Computed values

* SnCdCu2O4 (P-3m1), under 10 GPa: PBEsol calculated band-gap energy 0.0 eV
* ordered Cd0.25Zn0.75O (Cm), +2% [100] uniaxial strain: PBE calculated band-gap energy 0.3 eV [observed: Cd0.25Zn0.75O (alloy, P63mc): band gap 2.46 eV (film, near-band-edge luminescence)]
* SnCu2Ag (R-3m), under 4.5 GPa: r²SCAN calculated band-gap energy 0.0 eV
* Li2NaH3 (P-3m1), +1% [11-20] uniaxial strain: HSE06 calculated band-gap energy 4.8 eV
* AlGa2P3 (Imm2), shear strain of +4.5% between the [001] and [100] directions: HSE06@PBE calculated band-gap energy 2.0 eV
* SnHfSrCaO6 (Pmmm): HSE06@PBE calculated band-gap energy 5.3 eV
* ordered In0.25Al0.75P (Amm2): PBEsol0 calculated band-gap energy 2.8 eV
* rock-salt LiCl, +1.6% [001] uniaxial strain: HSE06@PBE calculated band-gap energy 7.8 eV [observed: unstrained LiCl (rock-salt, Fm-3m): band gap 9.5 eV (approximate)]
* MgSn5O6 (Cm), +2.4% uniaxial strain along [010], other dimensions held: HSE06+D3(BJ) calculated band-gap energy 2.0 eV
* rhombohedral AlBiO3 (R3c): PBE calculated band-gap energy 2.9 eV
* B7N6P (I-4m2): revTPSS calculated band-gap energy 0.0 eV
* rutile NiF2, under biaxial strain of +1.6% in the (001) plane: r²SCAN (remark: doubtful) calculated band-gap energy 3.0 eV [observed: unstrained NiF2 (P42/mnm): band gap 9.0 eV]
* ordered W0.5Mo0.5Te2 (P-6m2), under 2 GPa: HSE06 calculated band-gap energy 0.9 eV
* GaAlMgO4 (Imma): LDA calculated band-gap energy 3.9 eV
* LaScO3 (P3m1), on the lattice of LaYO3: HSE06 calculated band-gap energy 4.9 eV [observed: unstrained LaScO3 (Pnma): band gap 6.0 eV (onset of optical conductivity)]
* cubic perovskite TiSrO3, -1.6% [111] uniaxial strain: GW (G0W0@PBE) calculated band-gap energy 3.3 eV [observed: unstrained TiSrO3 (Pm-3m): band gap 3.2 eV (bulk)]